Calculated properties

Zn2Ge (space group Fm-3m); r2SCAN; shear modulus: 23.5 GPa; Young's modulus: 63.8 GPa; Poisson ratio: 0.36; density: 6.37 g/cm³; hydrostatic bulk modulus: 74.4 GPa; universal anisotropy index: 0.81
hexagonal Ti5Si (space group P-62m, hexagonal); r2SCAN; shear modulus: 58.1 GPa; Young's modulus: 152 GPa; Poisson ratio: 0.31; density: 4.58 g/cm³; hydrostatic bulk modulus: 130 GPa; universal anisotropy index: 0.48
hexagonal ZnSe (zinc selenide) (space group P6_3mc, hexagonal); r2SCAN; shear modulus: 30.0 GPa; Young's modulus: 78.1 GPa; Poisson ratio: 0.30; density: 5.27 g/cm³; hydrostatic bulk modulus: 65.2 GPa; universal anisotropy index: 0.17; vs observed: ZnSe (F-43m): shear modulus = 29.1 GPa, Young's modulus = 69.6 GPa, Poisson's ratio = 0.28 (polycrystal, CVD); ZnSe (zincblende, F-43m): density = 5.27 g/cm³, bulk modulus = 62 GPa (ultrasonic)
MgNi2Ga2 (space group P-3m1); r2SCAN; shear modulus: 53.6 GPa; Young's modulus: 139 GPa; Poisson ratio: 0.30; density: 6.51 g/cm³; hydrostatic bulk modulus: 111 GPa; universal anisotropy index: 0.75
triclinic C9H11BrN2O3 (space group P-1, triclinic); r2SCAN+rVV10; shear modulus: 5.6 GPa; Young's modulus: 15.0 GPa; Poisson ratio: 0.34; density: 1.83 g/cm³; hydrostatic bulk modulus: 14.3 GPa; universal anisotropy index: 5.6
orthorhombic AgTeSe2 (space group Pmn2_1, orthorhombic); r2SCAN+rVV10; shear modulus: 12.4 GPa; Young's modulus: 32.6 GPa; Poisson ratio: 0.32; density: 6.12 g/cm³; hydrostatic bulk modulus: 27.4 GPa; universal anisotropy index: 2.7
monoclinic Zr6C5 (space group C2/m, monoclinic); r2SCAN; shear modulus: 147 GPa; Young's modulus: 352 GPa; Poisson ratio: 0.19; density: 6.39 g/cm³; hydrostatic bulk modulus: 192 GPa; universal anisotropy index: 0.02
Ba2GaAsO (space group P21/m); r2SCAN+rVV10; shear modulus: 17.3 GPa; Young's modulus: 45.8 GPa; Poisson ratio: 0.32; density: 5.38 g/cm³; hydrostatic bulk modulus: 38.1 GPa; universal anisotropy index: 5.0
orthorhombic InZr2B2 (space group Cmmm, orthorhombic); r2SCAN; shear modulus: 81.7 GPa; Young's modulus: 199 GPa; Poisson ratio: 0.22; density: 6.89 g/cm³; hydrostatic bulk modulus: 104 GPa; universal anisotropy index: 2.9
La3NiIr2Sn3 (space group P-62m); r2SCAN; shear modulus: 46.0 GPa; Young's modulus: 120 GPa; Poisson ratio: 0.30; density: 9.88 g/cm³; hydrostatic bulk modulus: 102 GPa; universal anisotropy index: 0.04
orthorhombic Na3NpO6H2 (space group Fdd2, orthorhombic); r2SCAN; shear modulus: 15.3 GPa; Young's modulus: 40.8 GPa; Poisson ratio: 0.33; density: 4.42 g/cm³; hydrostatic bulk modulus: 39.6 GPa; universal anisotropy index: 0.68
monoclinic In2Au4Sr3 (space group C2/m, monoclinic); r2SCAN; shear modulus: 15.0 GPa; Young's modulus: 41.0 GPa; Poisson ratio: 0.37; density: 8.88 g/cm³; hydrostatic bulk modulus: 50.0 GPa; universal anisotropy index: 1.9